At the GGA-PBEsol level, tetragonal GdOF in P4/nmm (remark: without LO-TO splitting) shows a highest Γ-point phonon frequency of 522 cm-1.
According to PET-OMAD-S (machine-learned potential), tetragonal ordered Mg0.5Hg1.5La in P4/mmm (remark: without LO-TO splitting) has a highest Γ-point phonon frequency of 175 cm-1.
According to GGA-PBEsol, LiF (under biaxial strain of +0.8% in the (110) plane) (remark: without LO-TO splitting) has a highest Γ-point phonon frequency of 311 cm-1. Experiment gives unstrained LiF (Fm-3m) a highest zone-centre phonon of 305.2 cm⁻¹.
According to GFN1-xTB (tight binding), orthorhombic Si2CN4 in Aea2 (+2.4% [100] uniaxial strain, lateral dimensions fixed) (remark: without LO-TO splitting) has a highest Γ-point phonon frequency of 2238 cm-1.
According to GGA-PBEsol, CaAuAl6 in P4/mmm (remark: without LO-TO splitting) has a highest Γ-point phonon frequency of 409 cm-1.
At the GGA-PBEsol level, trigonal GaIn2LuN4 in P3m1 (remark: without LO-TO splitting) shows a highest Γ-point phonon frequency of 648 cm-1.
At the PBE0+SOC level, tetragonal In4RbI5 in I4/m (+2.25% biaxial strain parallel to (001), zero out-of-plane strain) (remark: without LO-TO splitting) shows a highest Γ-point phonon frequency of 98 cm-1.
According to r2SCAN+D4, orthorhombic Ca2SrO3 in Immm (remark: without LO-TO splitting) has a highest Γ-point phonon frequency of 544 cm-1.
According to GGA-PBEsol, Mg2SeTe in R-3m (remark: without LO-TO splitting) has a highest Γ-point phonon frequency of 310 cm-1.
According to GGA-PBEsol, tetragonal RhTa in P4/mmm (in the VRh lattice) (remark: without LO-TO splitting) has a highest Γ-point phonon frequency of 283 cm-1.
At the HSE level, ScCuSe2 in P-421m (on the lattice of ScCuS2) (remark: without LO-TO splitting) shows a highest Γ-point phonon frequency of 306 cm-1.
According to PET-MAD-S 1.6 (machine-learned potential), monoclinic ordered Cs0.5KRb0.5AuP in Pm (under biaxial strain of +1% in the (001) plane) (remark: without LO-TO splitting) has a highest Γ-point phonon frequency of 294 cm-1.
According to r²SCAN, trigonal CdSnS2 in P-3m1 (remark: without LO-TO splitting) has a highest Γ-point phonon frequency of 244 cm-1.
At the HSE06+D3 level, monoclinic PNO2F6 in C2/m (remark: without LO-TO splitting) shows a highest Γ-point phonon frequency of 2594 cm-1.
At the r²SCAN level, zinc-blende ZnS (+2% [001] uniaxial strain, lateral dimensions fixed) (remark: without LO-TO splitting) shows a highest Γ-point phonon frequency of 265 cm-1. In the lab, unstrained ZnS (F-43m) shows a highest zone-centre phonon of 278 cm⁻¹ (at 16 K, by Raman scattering).
According to r2SCAN+D3(BJ), orthorhombic SiH3I in Pmn2_1 (pressure: 4.5 GPa) (remark: without LO-TO splitting) has a highest Γ-point phonon frequency of 2307 cm-1.
According to Stillinger-Weber (force field), trigonal ZnCd2S2Te in P3m1 (remark: without LO-TO splitting) has a highest Γ-point phonon frequency of 408 cm-1.
According to MACE-MPA-0 (machine-learned potential), hexagonal KNaTe in P-62m (remark: without LO-TO splitting) has a highest Γ-point phonon frequency of 170 cm-1.
According to r²SCAN, cubic AlCuNiIr in F-43m (remark: without LO-TO splitting) has a highest Γ-point phonon frequency of 325 cm-1.
According to r²SCAN, orthorhombic AlPd2Mg2 in Immm (+1.5% uniaxial deformation along [001]) (remark: without LO-TO splitting) has a highest Γ-point phonon frequency of 374 cm-1.
At the r²SCAN level, orthorhombic GeZr3C3Sn in Amm2 (in the GeTa3C3Sn lattice) (remark: without LO-TO splitting) shows a highest Γ-point phonon frequency of 675 cm-1.
At the SevenNet-0 (machine-learned potential) level, monoclinic GaNi4Nb in C2/m (under biaxial strain of -2% in the (010) plane) (remark: without LO-TO splitting) shows a highest Γ-point phonon frequency of 255 cm-1.
At the r²SCAN level, monoclinic YNaAs2O7 in C2 (-1% uniaxial deformation along [100]) (remark: without LO-TO splitting) shows a highest Γ-point phonon frequency of 911 cm-1.
At the r²SCAN level, rhombohedral Al7As2Sb5 in R3m (remark: without LO-TO splitting) shows a highest Γ-point phonon frequency of 366 cm-1.
According to vdW-DF, tetragonal Sn3AgBa in I4mm (remark: without LO-TO splitting) has a highest Γ-point phonon frequency of 145 cm-1.
At the LDA level, In2Al2NSb3 in Amm2 (remark: without LO-TO splitting) shows a highest Γ-point phonon frequency of 882 cm-1.
At the GGA-PBEsol level, monoclinic Cu3Ni2 in C2/m (remark: without LO-TO splitting) shows a highest Γ-point phonon frequency of 263 cm-1.
At the Stillinger-Weber (force field) level, orthorhombic ordered Zn0.5Hg0.5S in Pmn2_1 (under biaxial strain of +0.75% in the (001) plane) (remark: without LO-TO splitting) shows a highest Γ-point phonon frequency of 535 cm-1.
At the r²SCAN level, TiSiO4 in C2221 (remark: without LO-TO splitting) shows a highest Γ-point phonon frequency of 1161 cm-1.
According to GGA-PBEsol, PdPt2Sb2 in R-3m (+2% uniaxial strain along [1-100], other dimensions held) (remark: without LO-TO splitting) has a highest Γ-point phonon frequency of 183 cm-1.
At the GGA-PBEsol level, orthorhombic BAlAs2 in Pmm2 (under biaxial strain of -3% in the (001) plane) (remark: without LO-TO splitting) shows a highest Γ-point phonon frequency of 645 cm-1.
At the r²SCAN level, orthorhombic CuNaSe in Cmcm (pressure: 2 GPa) (remark: without LO-TO splitting) shows a highest Γ-point phonon frequency of 318 cm-1.